Simulation summary

[r2SCAN] Si8Ti3Zr (Amm2), uniaxial strain ε = +0.8% along [010]: volume = 15 Å³ per atom
[PBE] FeNi (R-3m): volume = 11 Å³ per atom [experimental value: FeNi (P4/mmm): volume = 11.49 Å³/atom (diffraction)]
[PBE] SSn3Te2 (P-3m1), P-3m1 ordering, 17% unlike pairs: volume = 30 Å³ per atom
[PBE] OsAgS3 (R3c), +1% biaxial strain in the (0001) plane: volume = 18 Å³ per atom
[SevenNet-0 (machine-learned potential)] AsNiSi (F-43m): volume = 15 Å³ per atom
[PET-MAD-S 1.6+D3(BJ) (machine-learned potential)] Al3As6Ga2In (Pm): volume = 23 Å³ per atom
[PBE] FeB-type titanium monosilicide, uniaxial strain ε = -1.5% along [001]: volume = 15 Å³ per atom
[rigid-ion Morse (force field)] GeO4Si (I4_1md): volume = 9 Å³ per atom